DFT results

## Al2GaIn3P6 (P-4m2, tetragonal)
PET-OMAD-S+D3(BJ) (machine-learned potential) results
ΔE_f: -0.30 eV atom⁻¹

## ZnBe3Te4 (P-43m, cubic)
GGA-PBEsol results
atomic volume: 23.4 Å3/atom

## Y2O2Te (yttrium oxytelluride) (I4/mmm, tetragonal)
HSE results
computed band gap: 1.65 eV

## Ba2SiS4 (P21/m), on the lattice of Sr2SiS4
DSH results
computed band gap: 4.59 eV

## RuNi3Si8 (Pm-3m), +0.8% biaxial strain in the (001) plane
r²SCAN results
bulk resistivity at room temperature: 15.3 uOhm cm

## AlPdRuMn (F-43m, cubic), lattice fixed to that of MnRuNiAl
r²SCAN results
remark: without LO-TO splitting
highest-frequency Γ mode without LO–TO splitting: 344 cm-1

## PdPtTe2O6 (P-1)
DFT-LDA results
hole conductivity effective mass (directional harmonic mean): 1.434 mₑ

## AlInAg2S2Se2 (C2, monoclinic)
LAK results
remark: doubtful: it includes the strain energy of another functional's geometry
ΔE_f: -0.76 eV atom⁻¹

## Mg4LaY (F-43m)
GGA-PBEsol results
ΔE_f: -0.09 eV atom⁻¹

## pyrite palladium diselenide
BEEF-vdW results
atomic volume: 21.2 Å3/atom
observed: PdSe2 (Pbca): volume 21.20 Å³/atom (diffraction)

## Ti2Pt2GeSi (R3m)
TM results
remark: doubtful: it includes the strain energy of another functional's geometry
ΔE_f: -0.86 eV atom⁻¹

## Sn2Pb3S2Se3 (R3m, rhombohedral), biaxial ε_∥ = -1.5%, (11-20) plane
GGA-PBEsol results
strain energy: 4.075 meV/atom
average in-plane normal stress (+ tensile, − compressive): -1.679 GPa

## Mg5In (P4/mmm, tetragonal)
optB88-vdW results
ΔE_f: -0.02 eV atom⁻¹

## Hg2Be3Se3Te2 (Cm, monoclinic)
GGA-PBEsol results
mass density: 6.652 g/cm³
⟨d_NN⟩: 2.349 Å
cell parameter a: 21.19 Å
b-axis length: 3.976 Å
c-axis length: 5.636 Å
β angle of the conventional unit cell: 104.6 deg

## MgPt5 (P4/mmm, tetragonal)
OFR2 results
atomic volume: 15.1 Å3/atom

## Fe3Pt2Ni (P4/mmm)
PET-OMat-S (machine-learned potential) results
maximum phonon frequency at Γ (simulation cell): 255.3 cm-1